Calculated properties

compound & symmetry & functional & result & observed \\
\hline
B2 CoAl & Pm-3m & PBE+D3 & cell length a 2.819 Å & a = 2.86 Å \\
NaV2O4 & C2/c & r2SCAN+D4 & cell length a 11.659 Å; b-axis length 5.750 Å; lattice constant c 5.054 Å; interaxial angle β 107.44 ° & - \\
orthorhombic Y-123 & Pmmm, no. 47 & revPBE & elastic stiffness c33 105 GPa; elastic stiffness c44 43.8 GPa; elastic stiffness c66 76.3 GPa & - \\
DyAs & Fm-3m & optB86b-vdW & atomic volume 24.0 Å3/atom & volume = 24.14 Å³/atom (diffraction) \\